DFT results

We ran r2SCAN+U on Cd2CrGa3O8 in R-3m, no. 166 and found that its largest atomic moment is 2.49 μB, its magnetisation is 0.00 T and its lead of parallel spins over the best other order is -2 meV per magnetic atom. We ran r2SCAN+rVV10 on K2TcI6 in I4/m and found that its density is 4.54 g/cm³ and its cohesive energy is 2.81 eV/atom. We ran r2SCAN+U on CsF7Fe2 in P4/mmm, no. 123 and found that its computed least direct gap is 3.94 eV. We ran r2SCAN+rVV10 on Cl2SSe4 in C2, no. 5 and found that its magnetic moment is 0.00 μB/atom. When CdMoTeO6 in P-421m is calculated with r2SCAN+rVV10, the shear modulus is 26 GPa and the Young's modulus is 70 GPa. When CrO6OsSr2 in R-3, no. 148 is calculated with r2SCAN+rVV10, the largest atomic moment is 2.20 μB, the magnetisation is 0.00 T and the lead of parallel spins over the best other order is -282 meV per magnetic atom. In experiments on CrO6OsSr2 (R-3), the ordered moment is 2.03 μB (for Cr, 2 K, neutron powder diffraction) and the saturation moment per atom is 0.022 μB (polycrystal, 4.5 K, vibrating-sample magnetometry up to 35 T). We ran an optimally tuned hybrid with spin-orbit coupling on AlF7KLa in P21, no. 4 and found that its computed band gap is 12.85 eV. When AgAuTe in Cmcm, no. 63 is calculated with r2SCAN+rVV10, the formation energy is 0.02 eV/atom.